Simulation summary

When cubic Nb3Co3B in Fd-3m is calculated with PBE, the mean atomic volume is 13 A^3/atom. When SrCaRu2O6 in Amm2 (-3% uniaxial strain along [010]) is calculated with PBEsol, the longest O bond length in the first coordination shell is 2.010 Å and the average strain perpendicular to the loading direction is 0.785 %. When trigonal TaW2Mo3C6 in P3m1 (-0.75% (0001) biaxial strain) is calculated with PET-MAD-S 1.6 (machine-learned potential), the mean atomic volume is 11 A^3/atom. We ran MACE-MPA-0 (machine-learned potential) on a nanosheet of HfSnS2Se2 (+3% in-plane uniaxial strain perpendicular to the shortest lattice vector, other dimensions fixed) and found that its E(ε) − E(0) is 6.119 meV per atom and its uniaxial stress (tension positive) is 1.516 N/m. We ran r2SCAN on orthorhombic RbMnNiF6 in Imma and found that its net magnetization is 0.2 μB per atom. When cubic indium nitride (InN) in F-43m is calculated with PET-OMat-S (machine-learned potential), the mean atomic volume is 16 A^3/atom. In experiments on InN (P63mc), the volume is 15.39 Å³/atom (diffraction). We ran rVV10 on monoclinic ZrPtSe4 in P2/m and found that its mean atomic volume is 24 A^3/atom. We ran WC on tetragonal Pt5InP in P4/mmm and found that its DOS near E_F (about ±0.2 eV) is 0.196 states/eV per atom. We ran PET-MAD-S 1.6+D3(BJ) (machine-learned potential) on orthorhombic Ti3Pt3Ge2Si in C222 and found that its polycrystalline shear modulus in the Voigt-Reuss-Hill approximation is 68.73 GPa, its polycrystalline Young's modulus (Hill) is 181.7 GPa, its highest Gamma-point phonon wavenumber of the calculated cell is 356.4 cm^-1 and its energy per atom referenced to the I-4m2 atomic arrangement is 0.112 meV per atom. We ran PBEsol on cubic rubidium cadmium bromide (RbCdBr3) in Pm-3m and found that its average electron effective mass is 0.15 m₀. When hexagonal AlB3N4 in P-6m2 (under 2 GPa) is calculated with GFN1-xTB (tight binding), the mean atomic volume is 10 A^3/atom. We ran TASK on HfO2 in P42/nmc (+4.5% shear strain between [001] and [100]) and found that its calculated E_g (direct) is 6.138 eV. Measurements on unstrained HfO2 (phase not stated) find a smallest direct gap of 5.9 eV. We ran AM05 on tetragonal Y4Pd4AlBi in P4/m (-1.5% strain applied along the [100] axis) and found that its DOS near E_F (about ±0.2 eV) is 0.574 states/eV per atom. We ran r2SCAN on cubic GdNiBi in F-43m and found that its polycrystalline shear modulus in the Voigt-Reuss-Hill approximation is 51.21 GPa, its polycrystalline Young's modulus (Hill) is 127.4 GPa, its C11 is 176.5 GPa, its C12 is 36.24 GPa, its C44 is 41.40 GPa and its largest on-site spin moment is 6.841 μB. We ran PBE on hexagonal cesium manganese iodide (CsMnI3) in P63/mmc (+1.2% shear, axes [1-100] and [0001]) and found that its net magnetization is 0.0 μB per atom. When tetragonal double perovskite Sr2CdWO6 is calculated with PBEsol, the formation enthalpy is -2.4 eV per atom. When orthorhombic Pb2BiNbO6 in Pmm2 is calculated with LDA (remark: doubtful), the hole effective mass (harmonic mean over directions) is 1.496 m₀. We ran PBE on cubic BYNO (Ba2YNbO6) in Fm-3m (+0.75% strain applied along the [111] axis) (remark: doubtful) and found that its average electron effective mass is 0.70 m₀. We ran LDA on rhombohedral cadmium chloride (CdCl2) in R-3m and found that its calculated E_g (direct) is 3.306 eV. Measurements on it find a band gap of 6.4 eV (single crystal, near-normal-incidence reflectance). We ran vdW-DF-cx on trigonal HgZnOSe in P3m1 and found that its DOS near E_F (about ±0.2 eV) is 0.301 states/eV per atom and its average Fermi velocity is 2.720 10⁵ m/s. We ran revPBE on VNi3N in Pm-3m (remark: doubtful: it includes the strain energy of another functional's geometry) and found that its formation enthalpy is 0.1 eV per atom. When hexagonal gold monosulfide (AuS) in P63mc is calculated with MACE-MPA-0 (machine-learned potential), the polycrystalline shear modulus in the Voigt-Reuss-Hill approximation is 4.41 GPa, the polycrystalline Young's modulus (Hill) is 12.91 GPa, the C11 is 56.41 GPa, the C12 is 53.53 GPa, the C13 is 58.35 GPa and the C33 is 103.8 GPa. We ran revPBE+D3(BJ) on a sheet of In2SeS (remark: without LO-TO splitting) and found that its top zone-centre optical mode is 278 cm^-1. We ran PBE0 on orthorhombic BaTiO2S in Pmm2 (remark: doubtful: the step to a band edge, which was taken from another method's bands, may not hold here) and found that its calculated band-gap energy is 3.2 eV.